DFT results

Mg2HfTi3O10 (space group Cm, monoclinic), vanadium atom occupying a titanium lattice site (site 3 of 3), doped with 11.1% vanadium | N12-SX | theoretical widest gap near the Fermi level: 3.464 eV | theoretical gap between filled and empty levels: 3.464 eV | net spin moment of the cell: 1 μB | largest spin moment on one atom: 0.937 μB
ordered Sn0.25Ge0.75Se2 (space group C2, monoclinic) | HSE06 | theoretical widest gap near the Fermi level: 2.538 eV | theoretical gap between filled and empty levels: 2.538 eV
Sb2S2Te (space group R3m), Ge substituting for Sb (next to 3 S and 3 Te), 1 in 14 | rVV10 | theoretical widest gap near the Fermi level: 0.432 eV | theoretical gap between filled and empty levels: 0.000 eV
ordered Sc0.5In0.5N (space group P3m1, trigonal) | HSE06 | theoretical widest gap near the Fermi level: 1.791 eV | theoretical gap between filled and empty levels: 1.791 eV
Tl2CN2 (space group P-1, triclinic), neutral nitrogen antisite on the carbon site (N_C) (site 2 of 2), supercell of 30 atoms | r²SCAN+SOC | theoretical widest gap near the Fermi level: 1.649 eV | theoretical gap between filled and empty levels: 0.000 eV
Bi2Se3O10 (space group C2/c, monoclinic), phosphorus atom occupying a bismuth lattice site (P_Bi), substitution level 1/4 | HSE12 | theoretical widest gap near the Fermi level: 5.087 eV | theoretical gap between filled and empty levels: 5.087 eV
Ca2VO3 (space group Immm, orthorhombic) | HSE06 | theoretical widest gap near the Fermi level: 3.577 eV | theoretical gap between filled and empty levels: 3.577 eV | largest spin moment on one atom: 2.409 μB
BeTe (space group F-43m), Cr substituting for Be, 1 in 27 | HSE06 | theoretical widest gap near the Fermi level: 1.102 eV | net spin moment of the cell: 4 μB | largest spin moment on one atom: 3.678 μB [experimental value: undoped BeTe (zinc blende, F-43m): band gap 2.8 eV (300 K, indirect, optical reflection)]
ZnWO4 (space group P2/c) | HISS | theoretical widest gap near the Fermi level: 5.130 eV | theoretical gap between filled and empty levels: 5.130 eV
wurtzite BP (space group P63mc) | HSE06 | theoretical widest gap near the Fermi level: 1.721 eV | theoretical gap between filled and empty levels: 1.721 eV [experimental value: BP (zinc blende, F-43m): band gap 2.0 eV]
MgCd2HgTe4 (space group Amm2, orthorhombic), neutral magnesium vacancy (V_Mg), supercell of 32 atoms | HSE06 | theoretical widest gap near the Fermi level: 1.106 eV | theoretical gap between filled and empty levels: 0.000 eV
Pb2CdSeTe2 (space group P-3m1, trigonal) | HSE06 | theoretical widest gap near the Fermi level: 0.603 eV | theoretical gap between filled and empty levels: 0.603 eV
K2InBiCl6 (space group R3, rhombohedral), neutral potassium interstitial (K_i), supercell of 30 atoms | HSE06 | theoretical widest gap near the Fermi level: 2.194 eV | theoretical gap between filled and empty levels: 0.000 eV | net spin moment of the cell: 1 μB | largest spin moment on one atom: 0.435 μB
gamma-Ni2SiO4, niobium atom occupying a nickel lattice site (Nb_Ni), substitution level 1/8 | r2SCAN (remark: doubtful: the moment doesn't fit the electron count, so bands are partly filled on this k-mesh) | theoretical widest gap near the Fermi level: 0.292 eV | theoretical gap between filled and empty levels: 0.000 eV
chalcopyrite CdSnP2 (space group I-42d) | HSE06 | theoretical widest gap near the Fermi level: 1.174 eV | theoretical gap between filled and empty levels: 1.174 eV [experimental value: band gap 1.15 eV (chalcopyrite)]
MgV2P2O10 (space group C2/m), neutral P interstitial, 30-atom cell | HSE06 (remark: doubtful) | theoretical widest gap near the Fermi level: 1.702 eV
Cs2PdTe2 (space group Pbam, orthorhombic) | LDA | theoretical widest gap near the Fermi level: 0.935 eV | theoretical gap between filled and empty levels: 0.935 eV
CuBiSF2 (space group Cmcm, orthorhombic), neutral copper antisite on the bismuth site (Cu_Bi), supercell of 30 atoms | DD-r²SCANH+SOC (remark: doubtful) | theoretical widest gap near the Fermi level: 1.382 eV
Mg3Zn4O7 (space group Imm2), In substituting for Mg (site 2 of 2), 1 in 6 | PBEsol+D3 | theoretical widest gap near the Fermi level: 1.176 eV | theoretical gap between filled and empty levels: 0.000 eV
Mg2BeCd3Te6 (space group P3m1), neutral Te vacancy (site 6 of 6), 48-atom cell | HSE06 | theoretical widest gap near the Fermi level: 1.164 eV | theoretical gap between filled and empty levels: 1.164 eV
wolframite InTaO4 (space group P2/c, monoclinic), phosphorus atom occupying an oxygen lattice site (P_O) (next to 1 In and 2 Ta), doped with 3.12% phosphorus | HSE06 | theoretical widest gap near the Fermi level: 2.057 eV | theoretical gap between filled and empty levels: 2.057 eV | net spin moment of the cell: 1 μB | largest spin moment on one atom: 0.452 μB
LaNi2O4 (space group C2/c), Zr substituting for La, 1 in 4 | HSE06 | theoretical widest gap near the Fermi level: 0.478 eV | theoretical gap between filled and empty levels: 0.478 eV | net spin moment of the cell: 3 μB | largest spin moment on one atom: 0.520 μB
Ca2Al2O5 (space group Fmmm, orthorhombic), lead atom occupying an aluminum lattice site (Pb_Al) (4-fold site), substitution level 1/8 | r²SCAN+rVV10 | theoretical widest gap near the Fermi level: 3.104 eV | theoretical gap between filled and empty levels: 0.662 eV
Pb4F7I (space group Cmcm, orthorhombic), neutral lead vacancy (V_Pb) (4-fold site), supercell of 24 atoms | HSE06 (remark: doubtful: a hybrid seldom loses a moment, so this one has probably kept a false state from its start) | theoretical widest gap near the Fermi level: 4.354 eV | theoretical gap between filled and empty levels: 0.000 eV | net spin moment of the cell: 0.000 μB | largest spin moment on one atom: 0.001 μB
Na2H4BO4Cl (space group P4/nmm, tetragonal) | HSE12 | theoretical widest gap near the Fermi level: 7.180 eV | theoretical gap between filled and empty levels: 7.180 eV
montroydite (HgO) (space group Pnma), As substituting for Hg, 1 in 16 | rVV10 | theoretical widest gap near the Fermi level: 0.616 eV | theoretical gap between filled and empty levels: 0.000 eV [experimental value: undoped HgO (Pnma): band gap 2.2 eV (at an unstated temperature)]
Ga3Al2B10P15 (space group P1, triclinic), distant pair | HSE06 | theoretical widest gap near the Fermi level: 1.395 eV | theoretical gap between filled and empty levels: 1.395 eV
CaCl2 (space group P42/mnm, tetragonal) | HSE06 | theoretical widest gap near the Fermi level: 6.852 eV | theoretical gap between filled and empty levels: 6.852 eV [experimental value: CaCl2 (Pnnm): band gap 10.5 eV (single crystal, XPS and quantum yield)]
In5GaSb6 (space group Pmm2, orthorhombic), phosphorus atom occupying an antimony lattice site (P_Sb) (site 3 of 4), substitution level 1/12 | HSE06 | theoretical widest gap near the Fermi level: 0.335 eV | theoretical gap between filled and empty levels: 0.335 eV
In6TeO12 (space group R-3) | optB88-vdW | theoretical widest gap near the Fermi level: 1.269 eV | theoretical gap between filled and empty levels: 1.269 eV
Ga2Al3N5 (space group Imm2), Sn substituting for Al (site 2 of 2), 1 in 15 | LDA | theoretical widest gap near the Fermi level: 2.743 eV | theoretical gap between filled and empty levels: 0.000 eV [experimental value: Ga2Al3N5 (alloy, P63mc): band gap 5.0 eV (film, 10 K, band-edge photoluminescence peak)]
NaVO2F2 (space group P21) | DD-RSH-CAM | theoretical widest gap near the Fermi level: 6.173 eV | theoretical gap between filled and empty levels: 6.173 eV